1. La$_{2}$Ir$_{2}$Ni [Immm], (001) in-plane biaxial strain of +4.5%: DFT-r2SCAN lattice constant a 4.470 Å, cell length b 5.930 Å, cell parameter along the c axis 8.346 Å, D$_{calc}$ 10.82 g/cm³, mean nearest-neighbour distance 2.736 Å, d$_{min}$(Ni–first shell) 2.644 Å
2. CoAuSn4 [P4/mmm]: DFT-r2SCAN formation energy 0.02 eV per atom
3. HfZr$_{4}$WN$_{6}$ [P3m1]: DFT-HSE06 calculated band gap E$_{g}$ 0.00 eV
4. SrNi [P6$_{3}$/mmc]: DFT-PBEsol second-order elastic constant C$_{44}$ 17.71 GPa, VRH Poisson's ratio 0.294, polycrystalline P-wave velocity 3.859 km/s, polycrystalline shear wave velocity 2.083 km/s, θ$_{D}$^el 239.9 K
5. In2GaAlSbP3 [P1]: DFT-r2SCAN formation energy -0.40 eV per atom
6. Mg5S3SeTe [Imm2], at 1 GPa: DFT-HSE06 calculated smallest direct gap 2.887 eV
7. Cd2SnSiAs4 [I-42m], +3.6% uniaxial strain along [100], other dimensions held: DFT-r2SCAN calculated band gap E$_{g}$ 0.00 eV
8. orthorhombic MgCuO2 [Cmme, #67], -1.5% uniaxial strain along [010]: DFT-r2SCAN longest Cu bond length in the first coordination shell 2.025 Å, average strain perpendicular to the loading direction 0.620 %
9. 1T-niobium(IV) selenide: BEEF-vdW calculated band gap E$_{g}$ 0.00 eV; vs experiment: NbSe2 (2H, P63/mmc): band gap 0 eV (a metal, no gap)
10. Ta$_{4}$Cu [Fmmm]: DFT-PBEsol θ$_{D}$^el 245.0 K
11. GaAl$_{2}$Sb$_{3}$ [P3m1], at 8 gigapascals: SCAN+rVV10 cell volume per atom 25.9 Å³ per atom
12. V$_{3}$Fe$_{5}$ [R32]: DFT-PBEsol (remark: doubtful; without LO-TO splitting) highest Γ-point phonon frequency 302 cm-1
13. F<sub>6</sub>NaRh [R-3]: DFT-PBEsol formation energy -1.78 eV per atom
14. chalcopyrite magnesium silicon nitride: PET-OMat-S (machine-learned potential) mean κ$_{lat}$ (T = 300 K) 51.52 W/m-K, phonon thermal conductivity perpendicular to the c-axis at 300 K 54.27 W/m-K, κ$_{ph}$ ∥ c at 300 K 46.01 W/m-K, isotopically pure lattice thermal conductivity κ$_{pure}$ at 300 K, averaged over x, y and z 54.46 W/m-K; vs experiment: MgSiN2 (Pna21): thermal conductivity 23 W/(m K) (polycrystal, 300 K), thermal conductivity 23 W/(m K) (ceramic, 300 K)
15. ScAlSi$_{2}$O$_{7}$ [C2]: DFT-PBEsol incompressibility 173 GPa
16. Cd$_{2}$SSe [P6$_{3}$mc]: PBE0 calculated smallest direct gap 2.319 eV